PET-OMAD-S (machine-learned potential) gives Zr2AgAl (P4/mmm) (+1.5% uniaxial strain along [110]) (remark: without LO-TO splitting) an ω_max(Γ) of 312 cm-1.
HISS gives intermetallic Ba2CdCu (R3m) (remark: without LO-TO splitting) an ω_max(Γ) of 129 cm-1.
GGA-PBEsol predicts that intermetallic W2CoRh (Pmm2) (remark: without LO-TO splitting) has an ω_max(Γ) of 239 cm-1.
GGA-PBEsol gives Mo3WO12 (molybdenum tungsten oxide) (P1) (+3% (001) biaxial strain, out-of-plane dimension fixed) (remark: without LO-TO splitting) an ω_max(Γ) of 1011 cm-1.
PET-OMat-S (machine-learned potential) gives AgSb2Sn (P4mm) (remark: without LO-TO splitting) an ω_max(Γ) of 99 cm-1.
SOGGA predicts that CoPdAs (F-43m) (remark: without LO-TO splitting) has an ω_max(Γ) of 251 cm-1.
MACE-MPA-0 (machine-learned potential) predicts that Zr3InN (zirconium indium nitride) (Pm-3m) (remark: without LO-TO splitting) has an ω_max(Γ) of 331 cm-1.
GGA-PBEsol gives intermetallic NbRuNiAl (I-4m2) (at 8 GPa) (remark: without LO-TO splitting) an ω_max(Γ) of 361 cm-1.
SevenNet-0 (machine-learned potential) gives intermetallic CoNiCu (I4mm) (remark: without LO-TO splitting) an ω_max(Γ) of 246 cm-1.
PET-OMAD-S (machine-learned potential) predicts that wurtzite zinc oxide (biaxially strained by -2% in the (10-10) plane) (remark: without LO-TO splitting) has an ω_max(Γ) of 530 cm-1. In experiments on ZnO (P63mc), the highest zone-centre phonon is 552 cm⁻¹ (the silent B1 mode, at 10 K, by inelastic neutron scattering, on a single crystal).
r2SCAN meta-GGA predicts that ZrIrZnIn (F-43m) (-1% uniaxial strain along [110]) (remark: doubtful: differences from other cells or methods may come from unequal k-meshes, smearings or other settings; without LO-TO splitting) has an ω_max(Γ) of 197 cm-1.
GFN1-xTB (tight binding) predicts that c-boron arsenide (+1.6% axial strain in the [110] direction) (remark: without LO-TO splitting) has an ω_max(Γ) of 701 cm-1. In the lab, unstrained BAs (zinc blende, F-43m) shows a highest zone-centre phonon of 697.7 cm⁻¹ (single crystal, Raman spectroscopy).
r2SCAN meta-GGA gives Cs4Ca2Te3S (Cm) (shear strain of +4.5% between the [001] and [010] directions) (remark: without LO-TO splitting) an ω_max(Γ) of 278 cm-1.
r2SCAN meta-GGA predicts that intermetallic Zr6Ta3Ir2Rh (Cmmm) (biaxially strained by +1.5% in the (100) plane) (remark: without LO-TO splitting) has an ω_max(Γ) of 209 cm-1.
GGA-PBEsol gives Ag2VPO6 (C2/m) (+1% biaxial strain in the (010) plane) (remark: without LO-TO splitting) an ω_max(Γ) of 1028 cm-1.
GGA-PBEsol predicts that Sc2InY3N6 (scandium indium yttrium nitride) (P-3m1) (remark: without LO-TO splitting) has an ω_max(Γ) of 586 cm-1.